DFT results

Formula, Space group, System, Functional, Remark, Basal-plane resistivity due to electron-phonon scattering at 300 K [micro-ohm cm], Phonon contribution to the c-axis resistivity at 300 K [micro-ohm cm], λ_ep, Electron mean free path at 300 K [nm], experiment
delafossite PdCoO2, R-3m, -, GGA-PBEsol, -, 2.956, 445.8, 0.053, 48.27, "resistivity = 2.6 μΩ cm (delafossite, in the basal plane, 300 K, transport), resistivity = 2100 μΩ cm (delafossite, along c, 298 K)"
La2C, P-3m1, on the lattice of Y2C, r2SCAN meta-GGA, doubtful, 61.27, 40.95, 0.220, 9.710, -
Hf₂NiAl₃, No. 166, -, GGA-PBEsol, -, 44.44, 25.90, 0.361, 4.412, -
Mg₂ScSn, No. 123, -, r2SCAN meta-GGA, -, 9.524, 11.51, 0.167, 17.65, -
LaSc₂NO₂, No. 164, -, r2SCAN meta-GGA, -, 11.44, 23.78, 0.193, 17.86, -
Y2Sc2Ge2N, I4/mmm, -, r2SCAN meta-GGA, -, 95.45, 164.4, 0.586, 2.046, -
scandium phosphide (ScP), No. 194, -, GGA-PBEsol, -, 16.61, 24.28, 0.135, 21.67, -
SrLa₂Cu, No. 99, same cell size and shape as SrLa₂Ag, GGA-PBEsol, -, 84.09, 108.5, 0.911, 2.539, -
MoPt₃, No. 139, -, GGA-PBEsol, -, 11.59, 21.53, 0.324, 6.763, -
Au₃Ag₃Sn₂, No. 187, same cell size and shape as Ni₃Ag₃Sn₂, r2SCAN meta-GGA, -, 7.296, 5.122, 0.231, 19.75, -
Mg₄AgCu, No. 97, -, r2SCAN meta-GGA, -, 4.790, 6.160, 0.243, 22.81, -
BaGa4Si3, P4/mmm, on the lattice of BaGa4Al3, GGA-PBEsol, -, 22.20, 49.94, 0.794, 5.558, -
MoNi6In, P4/mmm, -, r2SCAN meta-GGA, -, 42.61, 53.17, 0.286, 3.973, -
bcc barium, -, (001) plane strained biaxially by +3%, GGA-PBEsol, -, 33.00, 33.46, 0.271, 9.183, "unstrained Ba (Im-3m): resistivity = 34 μΩ cm (298 K), resistivity = 36 μΩ cm (293 K)"
Ti3Ni3GeSi2, P-62m, on the lattice of Ti3Pd3GeSi2, r2SCAN meta-GGA, doubtful, 258.7, 109.5, 0.557, 1.749, -
CaTiB₄, No. 191, -, r2SCAN meta-GGA, -, 12.79, 22.03, 0.358, 10.52, -
Zr₂Cu₂GeSiAs₂, No. 115, -, r2SCAN meta-GGA, -, 13.46, 48.81, 0.166, 19.76, -
ZrTi5C6, P-3m1, -, r2SCAN meta-GGA, -, 14.41, 15.49, 0.219, 19.10, -
VW7, P4/mmm, -, r2SCAN meta-GGA, -, 4.891, 5.285, 0.198, 22.66, -
W₂IrCo, No. 123, same cell size and shape as W₂IrRh, GGA-PBEsol, -, 12.03, 17.48, 0.396, 7.470, -
Ta4ZnGeC2, P-6m2, -, r2SCAN meta-GGA, -, 61.81, 65.55, 0.554, 4.293, -
Zr₂AgIn, No. 123, -, r2SCAN meta-GGA, -, 27.37, 45.13, 0.526, 5.503, -
AgPtPd₂, No. 123, -, r2SCAN meta-GGA, -, 7.918, 6.357, 0.324, 14.39, -
ordered Ba₀.₇₅Ca₀.₂₅, No. 187, -, GGA-PBEsol, doubtful, 95.85, 118.0, 0.437, 3.229, -
Ti₄InN₂S, No. 187, -, r2SCAN meta-GGA, -, 27.67, 56.10, 0.427, 4.792, -
AgCu₆Ge, No. 187, -, r2SCAN meta-GGA, -, 11.44, 6.306, 0.323, 14.14, -
W₂TaMo₃, No. 99, -, r2SCAN meta-GGA, -, 5.075, 5.649, 0.250, 18.77, -
Mo₂Zn, No. 164, -, r2SCAN meta-GGA, -, 10.19, 14.80, 0.275, 12.07, -
HfZrInAl, P4mm, on the lattice of HfTiInAl, GGA-PBEsol, -, 13.58, 54.88, 0.401, 6.514, -
Hf4AlP, I422, -, r2SCAN meta-GGA, -, 38.09, 24.39, 0.229, 9.439, -
CaNiSiGe₂, No. 107, same cell size and shape as CaPtSiGe₂, r2SCAN meta-GGA, -, 23.25, 32.51, 0.552, 6.278, -
Ti₃Zn₂Si, No. 123, -, r2SCAN meta-GGA, -, 20.54, 83.98, 0.425, 4.517, -